Calculated properties

DFT-LDA run on germanium carbide (GeC) (Iba2) finished: mean atomic volume = 11 Å^3/atom
revTPSS run on ceria (ceric oxide) (Fm-3m), +1.5% uniaxial strain along [001] finished: mean atomic volume = 14 Å^3/atom; vs experimental value: unstrained CeO2 (Fm-3m): volume = 13.19 Å³/atom (295 K, diffraction)
r2SCAN meta-GGA run on CaIn2P2 (R-3m) finished: theoretical lowest direct band-gap energy E_dir = 0.959 eV
HISS+SOC run on TaAl4 (I4/m) finished: D(E) averaged from about 0.2 eV below to about 0.2 eV above E_F = 0.400 states/eV per atom
GGA-PBEsol run on Cd2YBiO6 (R3) (remark: without LO-TO splitting) finished: top zone-centre optical mode = 616 cm^-1
HSE06 hybrid DFT run on Cs2Mg3Zr2S8 (P-1) finished: theoretical band gap = 2.9 eV
PET-MAD-S 1.6 (machine-learned potential) run on Mg2PtAg (P4/mmm) finished: mean atomic volume = 17 Å^3/atom
GGA-PBEsol run on Zr2NbVN4 (Pmm2) (remark: without LO-TO splitting) finished: top zone-centre optical mode = 704 cm^-1
EAM (force field) run on TaNi (P4/nmm), +0.75% biaxial strain in the (001) plane (remark: without LO-TO splitting) finished: top zone-centre optical mode = 229 cm^-1
GGA-PBEsol run on Cu10InSn (C2/m), -2.4% biaxial strain in the (010) plane, other dimensions held finished: lowest ω_opt(Γ) (< 0 if imaginary) = 52.56 cm^-1
GGA-PBEsol run on TaMoRu4Rh2 (P4/mmm) finished: theoretical band gap = 0.0 eV
HSE06 hybrid DFT run on ZnPt2In (Pmm2), -0.5% biaxial strain in the (010) plane finished: D(E) averaged from about 0.2 eV below to about 0.2 eV above E_F = 0.221 states/eV per atom, ⟨v_F⟩ = 12.98 10⁵ m/s, strain energy = 0.738 meV/atom, average in-plane stress (tensile positive) = -1.434 GPa
HSE06 hybrid DFT run on Sr3MgIn2 (P4/mmm) finished: D(E) averaged from about 0.2 eV below to about 0.2 eV above E_F = 0.493 states/eV per atom
r2SCAN meta-GGA run on Cu5S4Te (R3m) finished: mean atomic volume = 19 Å^3/atom
DFT-LDA run on Cd6Se2TeS3 (P1) (remark: doubtful: it includes the strain energy of another functional's geometry) finished: ΔE_f = -0.6 eV atom⁻¹
r2SCAN meta-GGA run on InAl3As3Sb (P3m1) finished: reciprocal of the direction-averaged inverse hole effective mass = 0.247 m_0